We ran HSE06 on the (10-10) surface of TaReSi [No. 189] (17.8 Å thick film) and found that its computed band gap is 0.00 eV. In experiments on bulk TaReSi (Ima2), the band gap is 0 eV (a metal, no gap).

We ran HSEsol on Na3Ag2AuC6 [No. 12] and found that its computed band gap is 1.80 eV.

We ran r2SCAN+D3(BJ) on Cs2AlGaH4 [Pm] and found that its computed band gap is 1.15 eV.

When a (010)-cut slab of Pb3Sn2Se5 (approx. thickness: 9 Å, orientation: {100} (parent cubic basis), substitution: Mg for outermost Sn) is calculated with HSE06, the computed band gap is 0.90 eV.

We ran r2SCAN on the (101) surface of YMnGe [No. 129] (10.3 Å thick film) and found that its computed band gap is 0.00 eV.

When the (010) surface of La4GeP2 [No. 63] (13.7 Å thick film) is calculated with HSE06, the computed band gap is 0.00 eV.

We ran HSE06 on Cd2Hg4S5Te [No. 143] and found that its computed band gap is 0.82 eV.

When YSc2N3 [No. 59] is calculated with HSE06, the computed band gap is 0.95 eV.

We ran PBEsol on the (010) surface of Hf3Rh2CuGaAl2 [No. 38] (12.4 Å thick film) and found that its computed band gap is 0.00 eV.

When the (11-20) surface of CoNiW2P4 [P-3m1] (8.2 Å film) is calculated with HISS, the computed band gap is 0.00 eV.

When Pb2Sn2Se3Te [No. 38] is calculated with LDA+SOC, the computed band gap is 0.00 eV.

When InGa6N4Sb3 [Cm] is calculated with HSE06, the computed band gap is 0.00 eV.

When the (100) surface of CaZn2GaAl [I-4m2] (4.1 Å film) is calculated with EV93, the computed band gap is 0.00 eV.

When La6In2GaGe [F222] is calculated with HSE06, the computed band gap is 0.00 eV.

We ran HSE06 on the (010) surface of LuSeO3F [No. 11] (13.8 Å thick film) (remark: doubtful: the cells may differ in a second way, such as a distortion that only some of them made, so their differences needn't come from the stated change) and found that its computed band gap is 5.43 eV.

We ran PBEsol+DMFT on the (110) surface of MnAl4 [I4/m] (4.4 Å film) and found that its computed band gap is 0.00 eV.

We ran HSE06 on the (100) surface of SrZnBiSb [No. 139] (4.5 Å thick film) and found that its computed band gap is 0.93 eV.

We ran HSE06 on the (001) surface of LuBiO4 [No. 13] (8.1 Å thick film) and found that its computed band gap is 2.46 eV.

We ran HSE06 on Sr2GaSbP [No. 11] and found that its computed band gap is 0.00 eV.

When InBi2Te4 [No. 166] is calculated with vdW-DF-cx, the computed band gap is 0.00 eV.

We ran AM05 on the (11-20) surface of MgCd3S2Se2 [No. 160] (10.5 Å thick film) and found that its computed band gap is 1.79 eV.

We ran HISS on CoAl2Si2 [No. 12] and found that its computed band gap is 0.00 eV.

When a sheet of SnPt3S8 [P2/m] (3 layers) is calculated with HSE06+D3, the computed band gap is 2.08 eV.

We ran HSE06 on Ni5GaSe2 [No. 139] and found that its computed band gap is 0.00 eV.